DFT results

Within PET-OMAD-S (machine-learned potential), Al₂NP (No. 156) (biaxial ε∥ = +0.5%, (0001) plane) is found to have a volume of 15 A^3/atom. SrCaCdGa (No. 216) was studied in HSE06, where its min. optical phonon freq. at Γ (imag. as negative) equals 61.50 1/cm. Within PET-OMat-S (machine-learned potential), rock-salt AlN (at a pressure of 20 GPa) is found to have a volume of 8 A^3/atom. In experiments on AlN (P63mc) at ambient pressure, the volume is 10.43 Å³/atom (diffraction). Within PBEsol, Ca₃Zn₂Ga (No. 123) is found to have a volume of 24 A^3/atom. Y₄Zr₂C₅N (No. 8) was studied in PET-OMat-S (machine-learned potential), where its compression modulus equals 153 GPa. tetragonal AgInS₂ was studied in PET-OMAD-S (machine-learned potential), where its shear modulus (VRH average) equals 15.25 GPa, its E_Hill equals 42.21 GPa, its elastic constant C11 equals 73.15 GPa, its elastic constant C12 equals 55.74 GPa, its elastic constant C13 equals 54.72 GPa and its elastic constant C33 equals 69.31 GPa. MgZn₅Se₄Te₂ (No. 157) was studied in r2SCAN+D3(BJ), where its volume equals 25 A^3/atom. Within PET-MAD-S 1.6 (machine-learned potential), SrAgZn (P4/nmm) is found to have a shear modulus (VRH average) of 15.58 GPa, an E_Hill of 40.76 GPa, an elastic constant C11 of 56.97 GPa, an elastic constant C12 of 17.78 GPa, an elastic constant C13 of 29.99 GPa and an elastic constant C33 of 49.60 GPa. HfPbSi2O8 (I-4m2) was studied in PBEsol (remark: without LO-TO splitting), where its maximum zone-center phonon frequency (no LO-TO splitting) equals 974 1/cm. ordered CdGe₀.₅Si₀.₅P₂ (No. 82) was studied in PBEsol, where its formation enthalpy equals -0.2 eV/atom. BaIn₂PbO₆ (No. 148) was studied in r2SCAN, where its formation enthalpy equals -1.8 eV/atom. Within PBEsol, BaPbF₂Br₂ (No. 99) (remark: without LO-TO splitting) is found to have a maximum zone-center phonon frequency (no LO-TO splitting) of 263 1/cm. Within PBEsol, Mg₂V₂O₇ (No. 12) (biaxial ε∥ = -1.5%, (100) plane) is found to have a strain energy per atom of 2.700 meV/atom and a ⟨σ∥⟩ (tension positive) of -2.401 GPa. Within HSE06, PbHgSSe (No. 156) is found to have a calculated min. direct gap of 1.592 eV. Within TM, Ga4BNP4 (R3m) (remark: doubtful: it includes the strain energy of another functional's geometry) is found to have a formation enthalpy of -0.2 eV/atom. Within vdW-DF2, ordered Mg₀.₂Zn₀.₈Se (No. 119) (biaxial ε∥ = -4.5%, (001) plane) is found to have a strain energy per atom of 22.13 meV/atom and a ⟨σ∥⟩ (tension positive) of -3.142 GPa.